Simulation summary

| formula | space group | system | method | remark | result | experimental value |
|---|---|---|---|---|---|---|
| PtNiZn₂ | Pmmm, #47 | - | revPBE | - | density of states within about 0.2 eV of the Fermi level 0.255 states/eV per atom | - |
| anti-CdCl2-type Cs2O | R-3m | - | BLYP | doubtful: it relaxed to a cell whose proportions differ from the given one's by over 8% | volume 41.6 Å³ per atom | volume 33.10 Å³/atom (diffraction) |
| Sc₃In₂N₅ | C2/m, #12 | - | PBEsol | - | mean electronic relative permittivity 9.321 | - |
| InBPSb | P3m1, #156 | (112̄0) slab, 3.9 Å film | HSE06@PBE | - | electron affinity 4.01 eV | - |